Task: estimate the PET-OMat-S (machine-learned potential) result for MgLiP [P-62m].
Answer: wavenumber of the lowest-lying optical phonon at the Brillouin zone centre (negative if imaginary) 114.5 cm⁻¹

Q: What does PBEsol give for zinc blende MgSe?
A: The Voigt–Reuss–Hill shear modulus is 14.95 GPa, the VRH-averaged elastic modulus E is 40.62 GPa, the elastic constant C11 is 58.85 GPa, the elastic constant C12 is 42.29 GPa and the elastic constant C44 is 22.20 GPa.

Task: estimate the r2SCAN result for BaSrZr2O6 [Pmm2] (-1.5% uniaxial strain along [010], other dimensions held) (remark: doubtful: the result may have an error that comes from the set-up or the analysis).
Answer: effective mass of electrons 0.54 m_0

Q: What does PBEsol give for alpha-LiAlO₂ ([0001] axis strained uniaxially by -0.5%)?
A: The mean atomic volume is 8.0 Å^3/atom.
When unstrained LiAlO2 (P41212) is measured, the volume is 10.52 Å³/atom (diffraction).